DFT results

Cd3HgSeTe3 [R3m] | DFT-PBEsol (remark: without LO-TO splitting) | highest phonon wavenumber at q = 0 (without LO–TO splitting) 166 cm-1
GeCO2Cl [C2/m] | SevenNet-0 (machine-learned potential) | V/N 20.7 Å³ per atom
Ca3N2 [P-3m1], (10-10) biaxial strain, ε_∥ = +2.4%, ε_⊥ = 0 | SOGGA | energy difference ΔE with respect to the unstrained lattice 7.959 meV per atom | direction-averaged in-plane stress σ_ip (positive for tension) 3.184 GPa
ordered NbSe1.5Te0.5 [P-6m2] | r2SCAN+rVV10 | minimum optical phonon frequency ω_min at the Γ point (imaginary modes negative) 12.70 cm-1
P5Ta3 [Cmcm], (010) biaxial strain, ε = +1.5% | DFT-PBEsol (remark: doubtful: this method may have relaxed the cell to another structure than the given one) | V/N 17.4 Å³ per atom
HfTaIn4 [P4/mmm], +2% biaxial strain in the (001) plane, other dimensions held | DFT-HSE06 (remark: without LO-TO splitting) | highest phonon wavenumber at q = 0 (without LO–TO splitting) 160 cm-1
K3O8Ta [I-42m] | DFT-PBEsol (remark: without LO-TO splitting) | highest phonon wavenumber at q = 0 (without LO–TO splitting) 903 cm-1 [expt.: highest zone-centre phonon = 833 cm⁻¹ (powder, room-temperature Raman)]
S2Zr3 [I4/mmm] | HSE06+D3(BJ) | calculated E_gap 0.00 eV